With DFT-r2SCAN, we obtain for FeNi in Fd-3m a volume of 11.3 Å3/atom. As measured, FeNi (P4/mmm) has a volume of 11.49 Å³/atom (diffraction). Calculations on tetragonal LaZn4Ga3 in P4/mmm, No. 123 with r²SCAN+rVV10 yield a volume of 18.3 Å3/atom. With r²SCAN+U, we obtain for maricite-type AgMnVO4 a G-modulus of 35 GPa and a Young's modulus E of 95 GPa. Calculations on monoclinic ordered Ba1.5Sr0.5NF in Cm, No. 8 with DD-RSH-CAM yield a computed electronic band gap from the dielectric-dependent range-separated hybrid DD-RSH-CAM of 2.95 eV. With DFT-r2SCAN, we obtain for Pd3In in Pm-3m a magnetic moment per atom of 0.00 μB per atom. With DFT-r2SCAN, we obtain for tetragonal Li2CdTiO4 in I-42m, No. 121 a formation energy from the elements of -2.41 eV/atom. Calculations on Ca4ZrN4 in P-1 with r²SCAN+rVV10 yield a mass per unit volume of 3.37 g/cc, a formation energy with respect to competing phases of 2 meV/atom and a crystal binding energy relative to isolated atoms of 5.15 eV/atom. With DFT-r2SCAN, we obtain for PrCoGe in P4/nmm a mass per unit volume of 7.36 g/cc, a formation energy with respect to competing phases of 33 meV/atom and a DOS at the Fermi level of 0.31 per eV per atom. With DFT-r2SCAN, we obtain for orthorhombic TiNiP2 in Pnma, No. 62 a G-modulus of 95 GPa and a Young's modulus E of 237 GPa. Calculations on orthorhombic Fr3As2Cl9 in Pnma, No. 62 with r²SCAN+rVV10 (remark: without LO-TO splitting) yield a maximum zone-center phonon frequency (no LO-TO splitting) of 323 cm^-1. With HSE06+D3, we obtain for monoclinic GeSeS in P21/c, No. 14 a computed electronic band gap of 2.50 eV. Calculations on tetragonal Ag2AlBS4 in I-4, No. 82 with DFT-HSE06 yield a computed electronic band gap of 3.23 eV.